First-principles data

Crystal	Symmetry	Case	experiment	Theory	Result
copper thiogallate (CuGaS2)	P4/mmm, No. 123	neutral copper-on-sulfur antisite (Cu_S) (next to 2 Cu and 4 Ga), 32-atom supercell, referenced to the pure elements	-	r2SCAN meta-GGA	E_form 2.19 eV
GeAsSe	-	neutral germanium vacancy (V_Ge) (site 2 of 2) in a sheet, 24-atom host supercell	-	rSCAN	ionisation energy 5.38 eV
InGaAl2O6	R3, No. 146	-	-	SevenNet-0 (machine-learned potential)	shear modulus (VRH average) 83.52 GPa; Hill Young's modulus E_H 218.8 GPa; Γ-point frequency of the computational cell's topmost phonon branch 654.9 cm^-1; Poisson's ratio from the Hill-averaged bulk and shear moduli 0.310; aggregate compressional wave velocity V_P 7.426 km/s; S-wave velocity of the polycrystalline material 3.898 km/s
H2P2ZrO6	P-3m1	-	volume 12.89 Å³/atom (diffraction)	PBE+D3(BJ)	cell volume per atom 12.7 Å³/atom
Sc2V (11-20)	P-6m2, No. 187	11.7 Å thick	-	PET-OMat-S (machine-learned potential)	γ_surf 1.20 J m⁻²
Al2CS	R3m	(11-20) surface, 5.1 Å film	-	DFT-LDA	work function 3.66 eV
SnGeO4 (110)	I41md, No. 109	6.9 Å thick	-	HSE06@PBE	electron affinity χ 5.95 eV
LaSO (110)	Cmce, No. 64	10.7 Å thick	-	PBEsol+D3(BJ)	ionisation energy 3.70 eV